NdIrGe3 (neodymium iridium germanide) (#107) by PET-OMat-S (machine-learned potential) => elastic constant C44 35.15 GPa, Poisson's ratio (Hill average) 0.326, longitudinal speed of sound in a polycrystal 4.025 km/s, transverse speed of sound in a polycrystal 2.044 km/s, elastic Debye temperature 251.0 K
MgCaO2 (magnesium calcium oxide) (#166), +1% biaxial strain in the (11-20) plane by DFT-PBE => volume 12.2 Å³/atom
cubic Y2O3 (Ia-3) by DFT (r2SCAN) => lattice constant a 10.61 Å, density 5.021 g/cm³, mean distance to the nearest neighbour 2.251 Å, shortest distance from Y to its first shell of neighbours 2.248 Å, longest distance from Y to its first shell of neighbours 2.336 Å [experimental value: a = 10.604 Å (bixbyite), density 5 g/cm³ (cubic)]
CaCd2Sb2 (calcium cadmium antimonide) (#164), on the lattice of CaMn2Sb2 by DFT-PBE => lowest optical phonon at the zone centre (negative if imaginary) 60.00 cm⁻¹
cubic BaTiO3 by GW (G₀W₀@PBE) => calculated band gap 3.05 eV [experimental value: band gap 3.41 eV (thermal gap from high-temperature equilibrium conductivity (above 600 C), conductivity minimum vs PO2)]
vacancy-ordered double perovskite Rb2SnBr6, -1.5% biaxial strain in the (001) plane by DFT (r2SCAN) => energy relative to the unstrained cell 1.118 meV/atom, mean in-plane stress, positive in tension -0.335 GPa
Mn2TeSe (#166), +3% shear strain between [11-20] and [0001] by DFT-PBEsol => mean distance to the nearest neighbour 2.648 Å, shortest distance from Se to its first shell of neighbours 2.597 Å, longest distance from Se to its first shell of neighbours 2.662 Å
Ba3ScFeO6 (barium scandium iron oxide) (#167) by PBE+U => volume 15.8 Å³/atom